DFT results

Task: estimate the SevenNet-l3i5 (machine-learned potential) result for monoclinic In<sub>3</sub>PAsSb (No. 8).
Answer: volume 31 Å^3/atom

Q: What does r²SCAN give for orthorhombic Pb<sub>4</sub>SnS<sub>5</sub> (No. 71)?
A: The volume is 26 Å^3/atom.

Q: What does optB86b-vdW give for orthorhombic PbSnSSe (No. 25) ((001) in-plane biaxial strain of -0.75%)?
A: The volume is 27 Å^3/atom.

Task: estimate the GGA-PBEsol result for orthorhombic HfSnZr<sub>2</sub>O<sub>6</sub>Se<sub>2</sub> (No. 42).
Answer: volume 15 Å^3/atom

Task: estimate the PET-OMat-S (machine-learned potential) result for tetragonal ordered HgSe<sub>0.8</sub>Te<sub>0.2</sub> (No. 119).
Answer: volume 32 Å^3/atom

Task: estimate the PBE+D3(BJ) result for orthorhombic CdGeO<sub>2</sub>Br<sub>2</sub> (No. 25).
Answer: volume 19 Å^3/atom

Q: What does GGA-PBE give for delafossite CuAlO2 (R-3m)?
A: The volume is 10 Å^3/atom.
In experiments on it, the volume is 10.04 Å³/atom (diffraction).

Task: estimate the r2SCAN+D3(BJ) result for orthorhombic W<sub>2</sub>TiMoSe<sub>8</sub> (No. 25) (pressure: 1.5 GPa).
Answer: volume 20 Å^3/atom